Calculated properties

We ran r2SCAN+rVV10 on ordered ZnTe₀.₂₅Se₀.₇₅ [P-43m] and found that its maximum directional lattice thermal conductivity at 300 K from the Boltzmann transport equation with r2SCAN is 13.91 W/(m K) and its relative increase in κph at T = 300 K with all elements monoisotopic (r²SCAN including dispersion forces) is 4.0 %.
We ran DFT (r2SCAN) on IrBO3 [R-3c] (temperature: 300) and found that its maximum directional lattice thermal conductivity at 300 K from the Boltzmann transport equation with r2SCAN is 75.77 W/(m K), its isotopically pure average lattice thermal conductivity at 300 K (r2SCAN, BTE) is 74.57 W/(m K), its relative weight of four-phonon processes in the scattering of heat-conducting phonons at 300 K (r2SCAN Boltzmann transport) is 3.0 %, its κ-weighted median phonon MFP (r2SCAN, BTE, 300 K) is 168.3 nm, its κL along a at 300 K (BTE, r2SCAN) is 75.77 W/(m K) and its b-axis κl at T = 300 K obtained by solving the BTE with the r²SCAN functional is 75.77 W/(m K).
When CsKSb [Pnma] is calculated with r2SCAN+rVV10, the maximum directional lattice thermal conductivity at 300 K from the Boltzmann transport equation with r2SCAN is 0.47 W/(m K).
We ran r2SCAN+rVV10 on Te₇S [P3₂21] (temperature: 300) and found that its maximum directional lattice thermal conductivity at 300 K from the Boltzmann transport equation with r2SCAN is 1.56 W/(m K), its isotopically pure average lattice thermal conductivity at 300 K (r2SCAN, BTE) is 0.89 W/(m K), its relative weight of four-phonon processes in the scattering of heat-conducting phonons at 300 K (r2SCAN Boltzmann transport) is 7.5 % and its κ-weighted median phonon MFP (r2SCAN, BTE, 300 K) is 27.9 nm.
We ran DFT (r2SCAN) on Li₂BeSiO₄ [I-4] (temperature: 300) and found that its maximum directional lattice thermal conductivity at 300 K from the Boltzmann transport equation with r2SCAN is 32.92 W/(m K), its isotopically pure average lattice thermal conductivity at 300 K (r2SCAN, BTE) is 30.39 W/(m K), its relative weight of four-phonon processes in the scattering of heat-conducting phonons at 300 K (r2SCAN Boltzmann transport) is 4.0 %, its κ-weighted median phonon MFP (r2SCAN, BTE, 300 K) is 49.0 nm, its κL along a at 300 K (BTE, r2SCAN) is 27.99 W/(m K) and its b-axis κl at T = 300 K obtained by solving the BTE with the r²SCAN functional is 27.99 W/(m K).
We ran r2SCAN+rVV10 on CdP₂ [I4₁22] (temperature: 300) and found that its maximum directional lattice thermal conductivity at 300 K from the Boltzmann transport equation with r2SCAN is 7.52 W/(m K), its isotopically pure average lattice thermal conductivity at 300 K (r2SCAN, BTE) is 5.63 W/(m K), its relative weight of four-phonon processes in the scattering of heat-conducting phonons at 300 K (r2SCAN Boltzmann transport) is 9.0 %, its κ-weighted median phonon MFP (r2SCAN, BTE, 300 K) is 102.3 nm, its κL along a at 300 K (BTE, r2SCAN) is 4.55 W/(m K) and its b-axis κl at T = 300 K obtained by solving the BTE with the r²SCAN functional is 4.55 W/(m K). Measurements on CdP2 (P43212) find a thermal conductivity of 15 W/(m K) (single crystal, 300 K).
When AuAsTe [C2/c] (temperature: 300) is calculated with r2SCAN+rVV10, the maximum directional lattice thermal conductivity at 300 K from the Boltzmann transport equation with r2SCAN is 5.06 W/(m K), the isotopically pure average lattice thermal conductivity at 300 K (r2SCAN, BTE) is 3.79 W/(m K), the relative weight of four-phonon processes in the scattering of heat-conducting phonons at 300 K (r2SCAN Boltzmann transport) is 8.4 %, the κ-weighted median phonon MFP (r2SCAN, BTE, 300 K) is 45.2 nm, the κL along a at 300 K (BTE, r2SCAN) is 4.58 W/(m K) and the b-axis κl at T = 300 K obtained by solving the BTE with the r²SCAN functional is 1.95 W/(m K).
When MgCdZn2Se4 [I-42m] is calculated with r2SCAN+rVV10, the maximum directional lattice thermal conductivity at 300 K from the Boltzmann transport equation with r2SCAN is 7.31 W/(m K).
When ZrNiGe half-Heusler (temperature: 300) is calculated with DFT (r2SCAN), the maximum directional lattice thermal conductivity at 300 K from the Boltzmann transport equation with r2SCAN is 20.52 W/(m K), the isotopically pure average lattice thermal conductivity at 300 K (r2SCAN, BTE) is 24.44 W/(m K), the relative weight of four-phonon processes in the scattering of heat-conducting phonons at 300 K (r2SCAN Boltzmann transport) is 5.6 %, the κ-weighted median phonon MFP (r2SCAN, BTE, 300 K) is 47.6 nm, the κL along a at 300 K (BTE, r2SCAN) is 20.52 W/(m K) and the b-axis κl at T = 300 K obtained by solving the BTE with the r²SCAN functional is 20.52 W/(m K).
When YSi₃O₂ [P-3m1] (temperature: 300) is calculated with DFT (r2SCAN), the maximum directional lattice thermal conductivity at 300 K from the Boltzmann transport equation with r2SCAN is 12.85 W/(m K), the isotopically pure average lattice thermal conductivity at 300 K (r2SCAN, BTE) is 10.37 W/(m K), the relative weight of four-phonon processes in the scattering of heat-conducting phonons at 300 K (r2SCAN Boltzmann transport) is 6.1 %, the κ-weighted median phonon MFP (r2SCAN, BTE, 300 K) is 19.9 nm, the κL along a at 300 K (BTE, r2SCAN) is 12.85 W/(m K) and the b-axis κl at T = 300 K obtained by solving the BTE with the r²SCAN functional is 12.85 W/(m K).
When ordered BeTe₀.₅Se₀.₅ [I-42d] (temperature: 300) is calculated with DFT (r2SCAN), the maximum directional lattice thermal conductivity at 300 K from the Boltzmann transport equation with r2SCAN is 43.66 W/(m K), the isotopically pure average lattice thermal conductivity at 300 K (r2SCAN, BTE) is 65.77 W/(m K), the relative weight of four-phonon processes in the scattering of heat-conducting phonons at 300 K (r2SCAN Boltzmann transport) is 5.9 %, the κ-weighted median phonon MFP (r2SCAN, BTE, 300 K) is 169.8 nm, the κL along a at 300 K (BTE, r2SCAN) is 41.85 W/(m K) and the b-axis κl at T = 300 K obtained by solving the BTE with the r²SCAN functional is 41.85 W/(m K).
We ran r2SCAN+rVV10 on TlSrSb₃Si₂O₁₃ [P-31m] (temperature: 300) and found that its maximum directional lattice thermal conductivity at 300 K from the Boltzmann transport equation with r2SCAN is 10.43 W/(m K), its isotopically pure average lattice thermal conductivity at 300 K (r2SCAN, BTE) is 7.52 W/(m K), its relative weight of four-phonon processes in the scattering of heat-conducting phonons at 300 K (r2SCAN Boltzmann transport) is 8.0 % and its κ-weighted median phonon MFP (r2SCAN, BTE, 300 K) is 16.2 nm.
We ran DFT (r2SCAN) on Ca₂Pt₃O₈ [R-3m] (temperature: 300) and found that its maximum directional lattice thermal conductivity at 300 K from the Boltzmann transport equation with r2SCAN is 32.43 W/(m K), its isotopically pure average lattice thermal conductivity at 300 K (r2SCAN, BTE) is 27.27 W/(m K), its relative weight of four-phonon processes in the scattering of heat-conducting phonons at 300 K (r2SCAN Boltzmann transport) is 3.0 %, its κ-weighted median phonon MFP (r2SCAN, BTE, 300 K) is 116.5 nm, its κL along a at 300 K (BTE, r2SCAN) is 32.43 W/(m K) and its b-axis κl at T = 300 K obtained by solving the BTE with the r²SCAN functional is 32.43 W/(m K).
We ran DFT (r2SCAN) on MgPtTeO₆ [P321] and found that its maximum directional lattice thermal conductivity at 300 K from the Boltzmann transport equation with r2SCAN is 26.01 W/(m K).
When MgBeTe₂ [I-42d] (temperature: 300) is calculated with r2SCAN+rVV10, the maximum directional lattice thermal conductivity at 300 K from the Boltzmann transport equation with r2SCAN is 15.99 W/(m K), the isotopically pure average lattice thermal conductivity at 300 K (r2SCAN, BTE) is 17.46 W/(m K), the relative weight of four-phonon processes in the scattering of heat-conducting phonons at 300 K (r2SCAN Boltzmann transport) is 13.6 %, the κ-weighted median phonon MFP (r2SCAN, BTE, 300 K) is 93.9 nm, the κL along a at 300 K (BTE, r2SCAN) is 15.99 W/(m K) and the b-axis κl at T = 300 K obtained by solving the BTE with the r²SCAN functional is 15.99 W/(m K).
We ran r2SCAN+rVV10 on ZnAlAsSe [R3m] (temperature: 300) and found that its maximum directional lattice thermal conductivity at 300 K from the Boltzmann transport equation with r2SCAN is 20.32 W/(m K), its isotopically pure average lattice thermal conductivity at 300 K (r2SCAN, BTE) is 20.16 W/(m K), its relative weight of four-phonon processes in the scattering of heat-conducting phonons at 300 K (r2SCAN Boltzmann transport) is 13.5 %, its κ-weighted median phonon MFP (r2SCAN, BTE, 300 K) is 91.8 nm, its κL along a at 300 K (BTE, r2SCAN) is 20.32 W/(m K) and its b-axis κl at T = 300 K obtained by solving the BTE with the r²SCAN functional is 20.32 W/(m K).